Simulation summary

Experimentally, unstrained BaS2 (C2/c) has a volume of 29.04 Å³/atom (diffraction).
Task: estimate the PBEsol result for BaS2 in Immm ((010) biaxial strain, ε = +3.6%).
Answer: V/N 31 Å3/atom

Task: estimate the PBEsol+D3(BJ) result for MgCd2Zn3S6 in P3m1.
Answer: V/N 21 Å3/atom

Q: What does r2SCAN give for AlGa4Ni6Si in I4/mmm?
A: The V/N is 12 Å3/atom.

Q: What does r2SCAN-L give for PtSiS in Pca21?
A: The V/N is 17 Å3/atom.

Q: What does GFN1-xTB (tight binding) give for ordered Ge0.125Si0.875 in P-43m (under uniaxial strain of -1.2% in the [111] direction)?
A: The V/N is 22 Å3/atom.

Measurements on unstrained CuTi (P4/nmm) find a volume of 14.22 Å³/atom (diffraction).
Q: What does r2SCAN give for γ-CuTi in P4/nmm ((100) biaxial strain, ε = +2.4%)?
A: The V/N is 14 Å3/atom.

Task: estimate the rVV10 result for InYS3 in Cm.
Answer: V/N 26 Å3/atom

Task: estimate the LDA result for Hf2N2S in Immm (under uniaxial strain of -2.4% in the [010] direction).
Answer: V/N 16 Å3/atom

Task: estimate the MACE-MPA-0 (machine-learned potential) result for PdRb2H6 in Fm-3m.
Answer: V/N 18 Å3/atom

Q: What does PBEsol+D3(BJ) give for TlRbCs2Cl4 in I4/mmm (under uniaxial strain of +2% in the [001] direction)?
A: The V/N is 36 Å3/atom.

Q: What does MACE-MPA-0 (machine-learned potential) give for HfCu2Na2Te4 in C2/m?
A: The V/N is 26 Å3/atom.

Task: estimate the HSE06+D3(BJ) result for AlClBr2 in P1.
Answer: V/N 25 Å3/atom

Task: estimate the mBEEF result for GaNaRb2I4 in P2/m.
Answer: V/N 44 Å3/atom

Task: estimate the PBEsol result for WV2Si6 in C222.
Answer: V/N 13 Å3/atom

Q: What does PET-OMAD-S (machine-learned potential) give for Ti2C in R-3m?
A: The V/N is 13 Å3/atom.

Q: What does PBEsol give for Ta2W3Ru2 in R-3m?
A: The V/N is 16 Å3/atom.

Q: What does HISS give for Sn2La4Ca2AsN in I4/mmm?
A: The V/N is 30 Å3/atom.

Task: estimate the LDA result for SnGa2In in Fm-3m.
Answer: V/N 22 Å3/atom

Measurements on SiC (P3m1) find a volume of 10.34 Å³/atom (diffraction).
Q: What does HSEsol give for 10H-SiC in P3m1?
A: The V/N is 10 Å3/atom.

Task: estimate the r2SCAN+rVV10 result for CrTe2 in Cmcm.
Answer: V/N 26 Å3/atom

Q: What does HSEsol give for EuPd2Pt2Ag in Imm2?
A: The V/N is 18 Å3/atom.

Task: estimate the HSEsol result for Ga3NPSb in P3m1 (under an applied pressure of 4 GPa).
Answer: V/N 18 Å3/atom

Task: estimate the PET-OMat-S (machine-learned potential) result for IrZrLiSi in F-43m.
Answer: V/N 15 Å3/atom

Q: What does HSE06 give for NiCs2F5 in P4/mmm (under uniaxial strain of -3.6% in the [001] direction)?
A: The V/N is 21 Å3/atom.

Task: estimate the SOGGA result for Sn2TiMg5 in C222.
Answer: V/N 21 Å3/atom

Q: What does PBEsol give for zincblende AlP in F-43m ((111) biaxial strain, ε = -1.5%)?
A: The V/N is 20 Å3/atom.

Q: What does r2SCAN give for Sr2ZnSi in Amm2?
A: The V/N is 30 Å3/atom.

Q: What does HSE06 give for CaIn2Bi in C2/m?
A: The V/N is 28 Å3/atom.

Q: What does r2SCAN+D3(BJ) give for HgCd3SeTe3 in R3m?
A: The V/N is 33 Å3/atom.

Task: estimate the r2SCAN+D3(BJ)-ATM result for Cd5HgTe6 in P31m.
Answer: V/N 35 Å3/atom

Q: What does LDA give for SnCd2GeN4 in I-4?
A: The V/N is 14 Å3/atom.

Q: What does r2SCAN give for Ag2PdI6 in P-31m?
A: The V/N is 32 Å3/atom.